MS2 predicts that tetragonal Mn2CsP2 (I4/mmm, no. 139) has a calculated energy gap of 0.00 eV.
MACE-MPA-0 (machine-learned potential) gives orthorhombic ordered Ba0.5Sr0.5RuO3 (Imm2, no. 44) (at 20 GPa) a mean atomic volume of 11.8 Å³/atom.
GGA-PBE predicts that Ti4C3N (Pm-3m) (on the lattice of Hf4C3N) has a density of states within about 0.2 eV of the Fermi energy of 0.288 states/eV per atom, a Voigt–Reuss–Hill shear modulus of 96.59 GPa, a Young's modulus (Voigt–Reuss–Hill average) of 216.7 GPa, an elastic modulus C11 of 166.4 GPa, an elastic modulus C12 of 59.86 GPa and an elastic modulus C44 of 143.8 GPa.
GGA-PBEsol gives CoAgGa (P3m1) (spins ferromagnetic) a mean atomic volume of 14.0 Å³/atom.
PET-OMat-S (machine-learned potential) predicts that BaMo6S8 (R-3) (-0.8% biaxial strain in the (0001) plane) has an E(ε) − E(0) of 0.683 meV/atom and a ⟨σ∥⟩ (tension positive) of -0.633 GPa.
SevenNet-0 (machine-learned potential) gives cubic ZnY4P4O (P-43m, no. 215) a Voigt–Reuss–Hill shear modulus of 39.89 GPa, a Young's modulus (Voigt–Reuss–Hill average) of 104.0 GPa, an elastic modulus C11 of 132.5 GPa, an elastic modulus C12 of 66.23 GPa and an elastic modulus C44 of 45.15 GPa.
GGA-PBEsol predicts that matlockite-type SrFCl (P4/nmm) (+2.4% biaxial strain in the (001) plane, other dimensions held) has a calculated lowest direct band-gap energy E_dir of 5.787 eV.
LDA gives tetragonal CSi3 (P-4m2, no. 115) (at 9 GPa) a mean atomic volume of 13.6 Å³/atom.
PBE+D3(BJ) gives trigonal SnVSe4 (P-3m1, no. 164) (-1.5% uniaxial strain along [11-20]) a density of states within about 0.2 eV of the Fermi energy of 0.413 states/eV per atom, a spin polarization around the Fermi energy of 67.71 %, a maximum spin magnetic moment on a single atom of 1.227 μ_B, an E(ε) − E(0) of 1.249 meV/atom and a σ (uniaxial, tension positive) of -1.309 GPa.
r²SCAN+rVV10 gives tetragonal Pt2Mn5Re (P4/mmm, no. 123) a density of states within about 0.2 eV of the Fermi energy of 0.770 states/eV per atom, a spin polarization around the Fermi energy of -22.73 % and a maximum spin magnetic moment on a single atom of 3.777 μ_B.
HSE06@PBE gives MgCdZn2S4 (P3m1) (+1% biaxial strain in the (0001) plane, other dimensions held) a calculated lowest direct band-gap energy E_dir of 2.855 eV.
MACE-MPA-0 (machine-learned potential) gives trigonal Al2NP (P3m1, no. 156) a Voigt–Reuss–Hill shear modulus of 54.36 GPa, a Young's modulus (Voigt–Reuss–Hill average) of 141.4 GPa, an elastic modulus C11 of 175.1 GPa, an elastic modulus C12 of 84.07 GPa, an elastic modulus C13 of 74.49 GPa and an elastic modulus C33 of 255.9 GPa.
GGA-PBE predicts that monoclinic V3ZrSi4 (Pm, no. 6) has a density of states within about 0.2 eV of the Fermi energy of 0.798 states/eV per atom.
GGA-PBE gives monoclinic W2GaCuO8 (P2, no. 3) (+1.5% biaxial strain in the (010) plane) a mean atomic volume of 11.3 Å³/atom.
MACE-MPA-0 (machine-learned potential) predicts that tetragonal NbZrHfGeO8 (I-4, no. 82) has a Voigt–Reuss–Hill shear modulus of 65.39 GPa, a Young's modulus (Voigt–Reuss–Hill average) of 176.7 GPa, an elastic modulus C11 of 370.9 GPa, an elastic modulus C12 of 149.4 GPa, an elastic modulus C13 of 110.0 GPa and an elastic modulus C33 of 309.6 GPa.
GGA-PBE predicts that rhombohedral HfBaSiCl (R3m, no. 160) has a ΔEf of -0.74 eV atom⁻¹.
PBE+D3(BJ) predicts that tetragonal NaRbHI (P4mm, no. 99) (-1% uniaxial strain along [001]) has an E(ε) − E(0) of 0.410 meV/atom and a σ (uniaxial, tension positive) of -0.298 GPa.
SCAN gives Mg3As2 (Pn-3m) (+1.6% biaxial strain in the (001) plane) a mean atomic volume of 23.7 Å³/atom. Measurements on unstrained Mg3As2 (Pn-3m) find a volume of 22.70 Å³/atom (diffraction).
r²SCAN gives Li3Hg2SbO6 (C2/m) a directionally averaged hole effective mass (harmonic mean) of 1.216 m₀.
GGA-PBEsol predicts that orthorhombic SnZrHf2O8 (Pmm2, no. 25) (on the lattice of Hf2ZrTiO8) has a mean NN distance of 2.040 Å and a mean distance between the tin site and the 4 closest atoms of 2.044 Å.
LDA predicts that In3GaSe4 (P3m1) (+2% biaxial strain in the (10-10) plane) (remark: doubtful: the gap is so narrow that the bands may be crossed or inverted) has a calculated energy gap of 0.12 eV.
GGA-PBEsol predicts that cubic Ni3CdO4 (Pm-3m, no. 221) (remark: doubtful) has a density of states within about 0.2 eV of the Fermi energy of 0.845 states/eV per atom, a spin polarization around the Fermi energy of -13.99 % and a maximum spin magnetic moment on a single atom of 0.445 μ_B.
SCAN gives A15 Cr3Si a mean atomic volume of 11.1 Å³/atom. When it is measured, the volume is 11.81 Å³/atom (diffraction).
GFN1-xTB (tight binding) predicts that monoclinic Ti2FeS2Se2 (C2/m, no. 12) (at 10 GPa) (remark: doubtful: it relaxed to a cell whose proportions differ from the given one's by over 8%) has a mean atomic volume of 14.5 Å³/atom.
GGA-PBE gives anduoite (RuAs2) (remark: without LO-TO splitting) a highest-frequency Γ mode without LO–TO splitting of 292 1/cm.
GGA-PBE gives hexagonal MoHfN2 (P-6m2, no. 187) a density of states within about 0.2 eV of the Fermi energy of 0.630 states/eV per atom, a mean magnitude of the group velocity on the Fermi surface of 2.812 10⁵ m/s, a direction-averaged Drude plasma frequency of 3.917 eV, a Drude plasma frequency for light polarized in the basal plane of 4.132 eV, a Drude plasma energy ħω_p along the c axis of 3.450 eV and a directionally averaged resistivity–mean free path product of 9.439 10⁻¹⁶ Ω m².
GGA-PBE gives alpha-NiS (P63/mmc) (+0.75% uniaxial strain along [1-100]) a calculated energy gap of 0.00 eV. As measured, unstrained NiS (hexagonal NiAs-type, low-temperature phase, P63/mmc) has a band gap of 0.15 eV (single crystal, optical reflectivity).
r²SCAN gives In3AlAs2Bi2 (Cm) (remark: doubtful: it includes the strain energy of another functional's geometry) a ΔEf of -0.21 eV atom⁻¹.
PET-OMat-S (machine-learned potential) gives TbAg2Ga (Fm-3m) (remark: without LO-TO splitting) a highest-frequency Γ mode without LO–TO splitting of 133 1/cm.
GFN1-xTB (tight binding) gives trigonal ordered Ge0.75Si0.25 (P3m1, no. 156) (+1.2% uniaxial strain along [11-20]) a mean atomic volume of 23.8 Å³/atom.
r²SCAN gives tetragonal Ni4CoSi10 (I4/m, no. 87) (+2% biaxial strain in the (001) plane) a length of lattice vector a of 8.622 Å, a cell parameter along the c axis of 5.237 Å, a mass density of 4.901 g/cm^3, a mean NN distance of 2.319 Å, a shortest bond length from Co to its first coordination sphere of 2.316 Å and a longest Co–neighbour distance in the first coordination sphere of 2.316 Å.
GGA-PBE predicts that cubic AlCoNi (F-43m, no. 216) (-0.75% biaxial strain in the (001) plane) has a density of states within about 0.2 eV of the Fermi energy of 1.542 states/eV per atom, a mean magnitude of the group velocity on the Fermi surface of 1.779 10⁵ m/s, a spin polarization around the Fermi energy of -66.93 %, a maximum spin magnetic moment on a single atom of 0.884 μ_B, an E(ε) − E(0) of 0.718 meV/atom and a ⟨σ∥⟩ (tension positive) of -0.917 GPa.